Calculated properties

Calculations on SbBiO4 in Cmcm (on the lattice of ReBiO4) with LDA yield a mean distance to the closest neighbouring atom of 2.007 Å and an average nearest-neighbor distance at the 6-coordinate Sb site of 1.950 Å.

Calculations on fluorite-type In2Pt with PBEsol yield a formation enthalpy of -0.44 eV/atom.

Calculations on CoLa2BaO5 in P4/mbm with PBE+U yield an atomic volume of 15.7 Å³/atom.

With PBEsol, we obtain for CuAl2 in P-3m1 (uniaxial strain ε = +1% along [1-100]) an a-axis length of 2.867 Å, a unit-cell edge length c of 6.151 Å, a crystallographic density D_x of 4.483 g/cm³, a mean distance to the closest neighbouring atom of 2.546 Å, a shortest Cu nearest-neighbour distance of 2.546 Å and a largest Cu–ligand distance in the first coordination shell of 2.867 Å. When unstrained CuAl2 (khatyrkite, I4/mcm) is measured, the density is 4.42 g/cm³ (calculated from X-ray cell, natural crystal with minor Zn).

With PBE, we obtain for Cd8S7Se in P3m1 a crystallographic density D_x of 4.742 g/cm³, a mean distance to the closest neighbouring atom of 2.568 Å, an a-axis length of 4.207 Å, a unit-cell edge length c of 27.48 Å and an average nearest-neighbor distance at the 4-coordinate Cd site of 2.577 Å.

With PBEsol, we obtain for phenacite-type trigermanium tetranitride (starting from the P63 structure) an atomic volume of 12.4 Å³/atom.

Calculations on Zr2LaKO6 in Imm2 with PBE (remark: doubtful) yield a harmonic average of the effective mass of holes over crystal directions of 4.817 m_e.

With PBEsol, we obtain for MoW3O12 in Amm2 (uniaxial strain ε = -3% along [100]) an atomic volume of 13.8 Å³/atom.

With PBE, we obtain for D022 Pd3Nb (under biaxial strain of -1.6% in the (100) plane) an atomic volume of 15.4 Å³/atom. In experiments on unstrained Pd3Nb (I4/mmm), the volume is 14.90 Å³/atom (diffraction).

With HSE06, we obtain for Cd2GeSiO6 in R3 (uniaxial strain ε = +1.6% along [0001]) a computed E_g (direct) of 3.777 eV.

With PBE, we obtain for CrGaO3 in R3c a formation enthalpy of -1.86 eV/atom.

With r²SCAN, we obtain for Hf4CN2 in I-4m2 a DOS within ~0.2 eV of E_F of 0.542 states/eV per atom.

Calculations on fluorite-type nickel disilicide (uniaxial strain ε = -1% along [110]) with PET-MAD-S 1.6 (machine-learned potential) (remark: without LO-TO splitting) yield an ω_max(Γ) of 342 1/cm.

Calculations on calcium subnitride in R-3m (under an applied pressure of 4.5 GPa) with PBE yield a volume strain ε_V of -10.47 %.

With MACE-MPA-0 (machine-learned potential), we obtain for Mn5PbSeTe5 in P3m1 (remark: without LO-TO splitting) an ω_max(Γ) of 207 1/cm.

With r²SCAN, we obtain for GaYN2 in P3m1 a computed E_g (direct) of 1.526 eV.

With WC, we obtain for ZnCuS2 in P3m1 (under biaxial strain of +2% in the (0001) plane) a DOS within ~0.2 eV of E_F of 0.483 states/eV per atom and a ⟨v_F⟩ of 3.849 10⁵ m/s.

Calculations on NiPtFe2 in Pmmm (under biaxial strain of -1.6% in the (010) plane) with LAK yield a DOS within ~0.2 eV of E_F of 0.508 states/eV per atom, a ⟨v_F⟩ of 5.247 10⁵ m/s, a degree of spin polarisation around E_F of -51.78 % and a maximum site-projected spin moment of 3.065 Bohr magnetons.

With SevenNet-l3i5 (machine-learned potential), we obtain for IrRu2 in Immm an atomic volume of 14.1 Å³/atom.

Calculations on GaIn4PAs4 in I4mm (under biaxial strain of +1.5% in the (001) plane) with PBE yield an atomic volume of 23.1 Å³/atom.

Calculations on cubic perovskite lead metastannate with PBEsol (remark: doubtful) yield a harmonic average of the effective mass of holes over crystal directions of 1.380 m_e.

With PET-OMat-S+D3(BJ) (machine-learned potential), we obtain for SiSSe in P3m1 (on the lattice of GeSSe) a G_Hill of 13.97 GPa, a Young's modulus E in the Hill approximation of 32.98 GPa, an elastic modulus C11 of 110.2 GPa, an elastic modulus C12 of 28.38 GPa, an elastic modulus C13 of 0.99 GPa and an elastic modulus C33 of 2.85 GPa.

With GW (G0W0 from PBE), we obtain for boron nitride in P-6m2 (under biaxial strain of +2% in the (0001) plane) a computed E_g of 5.64 eV. Experiment gives unstrained BN (P-6m2) an optical gap of 6.04 eV (deep-UV cryogenic micro-photoluminescence of the exciton).

With PBEsol, we obtain for Tl3AsS3 in R3m (under an applied pressure of 1 GPa) a harmonic average of the effective mass of holes over crystal directions of 0.336 m_e.

Calculations on ZnHgS2 in P3m1 (ε = +1.6% along [0001], all other strain components zero) with Stillinger-Weber (force field) (remark: without LO-TO splitting) yield an ω_max(Γ) of 438 1/cm.

Calculations on Sn2CaBaO6 in P4/mmm with rigid-ion Morse (force field) (remark: without LO-TO splitting) yield an ω_max(Γ) of 790 1/cm.

With LDA, we obtain for zinc-blende indium mononitride (remark: doubtful: it includes the strain energy of another functional's geometry) a total energy per atom referenced to the wurtzite (B4) structure of 10.52 meV atom⁻¹.

Calculations on Mo2VLiO8 in C2/c with PBE+U yield a maximum site-projected spin moment of 1.850 Bohr magnetons.

With PBEsol, we obtain for B6N5P in P-62m a computed E_g (direct) of 0.999 eV.

Calculations on bismuth monotelluride in P-3m1 with PBE+D4 yield an atomic volume of 33.7 Å³/atom. In experiments on BiTe (P-3m1), the volume is 33.89 Å³/atom (diffraction).

With MACE-MPA-0 (machine-learned potential), we obtain for cubic rubidium tribromoplumbate in Pm-3m an atomic volume of 43.1 Å³/atom.

Calculations on PbAlMn in P4/nmm with PBEsol yield an atomic volume of 18.1 Å³/atom.